First-principles data

| Compound | Symmetry | Case | Functional | Remark | Result | experiment |
|---|---|---|---|---|---|---|
| TiW4 | Fmmm | (010) surface, 9.0 Å film | DFT-PBEsol | - | density of states N(E) averaged over approximately EF ± 0.2 eV 0.880 states/eV per atom | - |
| monoclinic Cu3In2AlO6(100) slab | #12 | thickness t = 7.0 Å | SevenNet-0 (machine-learned potential) | - | γ_surf 1.51 J m-2 | - |
| rhombohedral ordered AlP0.6As0.4(11-20) slab | #160 | thickness t = 3.9 Å | DFT-HSE06 | - | computed band-gap energy 2.84 eV | - |
| hexagonal Fe3Ge | #194 | - | SevenNet-l3i5 (machine-learned potential) | - | volume 12.0 Å³/atom | volume = 12.21 Å³/atom (diffraction) |
| rhombohedral SnZnTe2 | #160 | - | rev-vdW-DF2 | doubtful: the gap is so narrow that the bands may be inverted | direction-averaged hole mass mh (harmonic mean) 0.258 m_e | - |
| Cu2Sb | - | (001) film, about 12 Å thick | rev-vdW-DF2 | - | work function Φ 4.69 eV | - |
| trigonal CdHg2S3 | #156 | point defect V_{Hg}^0 (site 1 of 2), 24-atom simulation cell | DFT (LDA) | doubtful: the moment doesn't fit the electron count, so bands are partly filled on this k-mesh | computed gap between the highest occupied and lowest unoccupied levels 0.000 eV | - |
| Sn3Hf3S6Te4Se2 | P3 | - | PBE+rVV10L | - | computed band-gap energy 0.00 eV | - |
| KSbP2S7 | C2 | neutral P vacancy, 33-atom cell, from the pure elements | AM05 | doubtful: it includes the strain energy of another functional's geometry | formation energy 2.11 eV | - |
| 4H-SiC | P63mc | (10-10) surface, 8.0 Å film, hydrogen-capped | PBE+D3(BJ) | - | ionization potential (IP) 4.90 eV | - |
| orthorhombic zirconium (Zr) | #63 | - | DFT-PBE | - | density of states N(E) averaged over approximately EF ± 0.4 eV 1.118 states/eV per atom; direction-averaged ωp 3.968 eV; direction-averaged ρλ 13.52 10⁻¹⁶ Ω m² | - |
| MnZnS2 | - | (110) film, about 7 Å thick ({100} on the underlying cubic axes) | DFT-HSE06 | - | magnetic moment 1.24 Bohr magnetons per atom | - |
| corundum-type In2O3 | R-3c | (0001) surface, 9.7 Å film | SevenNet-0 (machine-learned potential) | - | γ_surf 0.96 J m-2 | - |
| rhombohedral ordered Sn0.5Ge0.5(0001) slab | #166 | 21.5 Å thick hydrogen-passivated film | DFT-PBE | doubtful | work function Φ 4.61 eV | - |
| orthorhombic In2GaNAs2 | #44 | - | DFT-r2SCAN | - | computed band-gap energy 0.00 eV | - |
| ZnSiAsSb | - | thin (11-20)-oriented layer, ~8 Å thick, indexed on the ordered crystal's axes, outermost As replaced by Bi | HSE06+D3(BJ) | - | electron affinity χ 4.15 eV | - |